Computed values

Q: What does r²SCAN give for Y2RhIrAl (space group Imm2)?
A: The heat of formation is -0.97 eV per atom.

Task: estimate the r²SCAN+U shifted to the HSE06 gap result for FeTiF<sub>6</sub> (space group P-1, No. 2).
Answer: 589 nm refractive index along an indicatrix axis inclined at 43° to b 1.63, refractive index for 589 nm light polarised at an angle of 45° to the a-axis 1.84 and refractive index (589 nm, 46° from c) 1.91

Q: What does r²SCAN give for V<sub>2</sub>Mn<sub>4</sub>Al<sub>3</sub> (space group P-3m1, No. 164)?
A: The average Bader volume of V is 12.4 Å3, the average Bader volume of Mn is 15.5 Å3 and the average Bader volume of Al is 12.9 Å3.

Task: estimate the r²SCAN+rVV10 result for NbI4 (space group Cmc21).
Answer: conduction-band effective mass along b 1.4 m₀, electron effective mass along the c axis 1.6 m₀ and electron mass parallel to the a-axis 2.5 m₀

Task: estimate the r²SCAN+rVV10 shifted to the HSE06 gap result for RbCeCdS3 (space group Cmcm).
Answer: threshold energy for direct absorption of 1 per micrometer 3.41 eV, calculated optical absorption onset relative to E<sub>g</sub> 0.03 eV, threshold energy for direct absorption of 10 per micrometer 5.45 eV, α<sub>dir</sub>(589 nm) 0.00 per μm and ideal PCE at 0.5 μm absorber thickness (direct transitions only) 0.5 %

Q: What does r²SCAN give for RuMo<sub>2</sub>S<sub>4</sub> (space group P-1, No. 2)?
A: The effective mass m<sub>n</sub>* for electrons 7° away from the c axis is 0.29 m₀, the electron mass 9° off the a-axis is 0.95 m₀ and the effective mass of electrons (9° from the normal to the a–c plane) is 3.3 m₀.

Q: What does r²SCAN give for YMg<sub>4</sub>Au<sub>5</sub> (space group P4/mmm, No. 123)?
A: The EFG V<sub>zz</sub> (Y) is -4.50 ×10²¹ V/m² and the (V<sub>xx</sub> − V<sub>yy</sub>)/V<sub>zz</sub> at the Y site is 0.00.

Task: estimate the r²SCAN result for MgFePd4Ga2 (space group P4/mmm).
Answer: electronic density of states at the Fermi level N(E<sub>F</sub>) 0.47 per eV per atom

Q: What does r²SCAN give for SrPdIn (space group C2/m)?
A: The Re ε<sub>r</sub> at 633 nm wavelength is -9.4 and the ε<sub>2</sub> at 633 nm is 9.7.

Task: estimate the r²SCAN result for Rb<sub>3</sub>LiTc<sub>2</sub>O<sub>8</sub> (space group P-3m1, No. 164).
Answer: cell volume per atom 17.2 Å3/atom

Task: estimate the r²SCAN result for Al10CeRu2 (space group No. 63).
Answer: unscreened Drude ħω_p 1.31 eV, minimum unscreened ħω_p over polarizations 1.23 eV, lowest plasmon energy 16.67 eV, solar absorptance α<sub>s</sub> (opaque) 43 %, visible transmittance T<sub>vis</sub> at a film thickness of 10 nm 15 % and hyperbolic spectral bandwidth Δ(ħω) 0.00 eV

Task: estimate the r²SCAN+rVV10 result for PtC<sub>8</sub>H<sub>12</sub>S<sub>4</sub> (space group P-1, No. 2).
Answer: cell volume per atom 11.2 Å3/atom
When it is measured, the volume is 11.54 Å³/atom (100 K, diffraction).

Q: What does r²SCAN give for Y<sub>5</sub>Pd<sub>2</sub>Al (space group I4/mcm, No. 140)?
A: The d<sub>NN</sub>(Pd–Pd) is 2.91 Å, the NN Y–Pd separation is 2.98 Å and the NN Y–Al separation is 3.26 Å.

Task: estimate the r²SCAN result for MnSbS<sub>2</sub> (space group R-3m, No. 166).
Answer: net spin moment 1.01 μB per atom

Task: estimate the r²SCAN result for Co3Si4 (space group C2/m).
Answer: cell volume per atom 12.4 Å3/atom

Task: estimate the r²SCAN result for Ba<sub>3</sub>MgSn<sub>3</sub> (space group C2/m, No. 12).
Answer: stiffness coefficient c<sub>46</sub> 0.4 GPa

Task: estimate the r²SCAN+rVV10 result for Ba<sub>2</sub>As<sub>2</sub>S<sub>5</sub> (space group Pca2<sub>1</sub>, No. 29).
Answer: stiffness coefficient c<sub>11</sub> 42.4 GPa, stiffness coefficient c<sub>12</sub> 24.1 GPa, stiffness coefficient c<sub>13</sub> 21.6 GPa, stiffness coefficient c<sub>22</sub> 50.4 GPa, stiffness coefficient c<sub>23</sub> 19.4 GPa and stiffness coefficient c<sub>33</sub> 59.0 GPa

Task: estimate the r²SCAN result for Mg<sub>3</sub>Cu<sub>13</sub> (space group P4mm, No. 99).
Answer: average Bader volume of Mg 5.2 Å3 and average Bader volume of Cu 14.2 Å3

Task: estimate the r²SCAN result for Ca3Zn3In (space group C2/m).
Answer: reflectance at a wavelength of 450 nm 56 %, reflectance at a wavelength of 550 nm 62 %, reflectance at a wavelength of 633 nm 68 % and reflectance at a wavelength of 650 nm 68 %

Task: estimate the r²SCAN+rVV10 result for Au(AsF6)F (space group P21/c).
Answer: stiffness coefficient c<sub>44</sub> 9.1 GPa, stiffness coefficient c<sub>55</sub> 8.6 GPa, stiffness coefficient c<sub>66</sub> 3.2 GPa, stiffness coefficient c<sub>15</sub> 1.6 GPa, stiffness coefficient c<sub>25</sub> 1.4 GPa and stiffness coefficient c<sub>35</sub> -13.1 GPa

Q: What does r²SCAN give for SrAg<sub>2</sub>BSe<sub>4</sub> (space group I222, No. 23)?
A: The NN B–Se separation is 2.07 Å, the NN Ag–Se separation is 2.58 Å and the NN Sr–Se separation is 3.22 Å.

Task: estimate the r²SCAN+rVV10 result for BaCaMgTe<sub>3</sub> (space group Cmcm, No. 63) (remark: elastically unstable).
Answer: stiffness coefficient c<sub>44</sub> -2.0 GPa, stiffness coefficient c<sub>55</sub> 22.6 GPa and stiffness coefficient c<sub>66</sub> 28.8 GPa

Task: estimate the HSE result for LiYAsH (space group P4/nmm, No. 129).
Answer: calculated minimum vertical gap between the valence and conduction bands 1.22 eV and calculated E<sub>g</sub>^SOC 1.11 eV

Q: What does r²SCAN give for BaSr<sub>3</sub>Bi<sub>4</sub>O<sub>12</sub> (space group P1, No. 1)?
A: The cell volume per atom is 15.8 Å3/atom.

Task: estimate the r²SCAN+rVV10 result for ordered SnAs<sub>0.5</sub>P<sub>0.5</sub> (space group R3m, No. 160) (remark: elastically unstable).
Answer: ρ 4.51 g/cm^3

Q: What does r²SCAN give for Ni<sub>2</sub>RhGa<sub>3</sub> (space group P4/mmm, No. 123)?
A: The ρ × λ (worst axis) is 13.0 ×10⁻¹⁶ Ω m².

Task: estimate the r²SCAN result for LaPdCuGe<sub>2</sub> (space group P4/nmm, No. 129).
Answer: reflectance at a wavelength of 450 nm 41 %, reflectance at a wavelength of 550 nm 45 %, reflectance at a wavelength of 633 nm 49 % and reflectance at a wavelength of 650 nm 49 %

Task: estimate the r²SCAN+rVV10 result for Cs<sub>3</sub>Cu<sub>3</sub>Ta<sub>2</sub>S<sub>8</sub> (space group C2, No. 5).
Answer: average Bader volume of Cs 37.4 Å3, average Bader volume of Cu 13.9 Å3, average Bader volume of Ta 13.9 Å3 and average Bader volume of S 31.2 Å3

Task: estimate the r²SCAN result for Pd<sub>5</sub>Sb (space group Cmmm, No. 65).
Answer: EFG V<sub>zz</sub> (Sb) -3.90 ×10²¹ V/m², (V<sub>xx</sub> − V<sub>yy</sub>)/V<sub>zz</sub> at the Sb site 0.91, absolute value of the nuclear quadrupole coupling constant of antimony 51.2 MHz and highest ν<sub>NQR</sub>(Sb) 13.8 MHz

Task: estimate the r²SCAN+U result for CaLa<sub>3</sub>Mn<sub>4</sub>O<sub>12</sub> (space group Pm, No. 6).
Answer: per-atom electron population of the occupied O(2p) states 5.0 and barycentre of the filled part of the O 2p band referenced to the Fermi energy -3.93 eV

Task: estimate the r²SCAN result for Ca<sub>5</sub>Al<sub>4</sub> (space group C2/m, No. 12).
Answer: average Bader volume of Ca 17.4 Å3 and average Bader volume of Al 44.5 Å3

Task: estimate the r²SCAN result for FeNiCu<sub>2</sub> (space group P4mm, No. 99).
Answer: NN Fe–Ni separation 2.48 Å, NN Ni–Cu separation 2.50 Å and d<sub>NN</sub>(Cu–Cu) 2.53 Å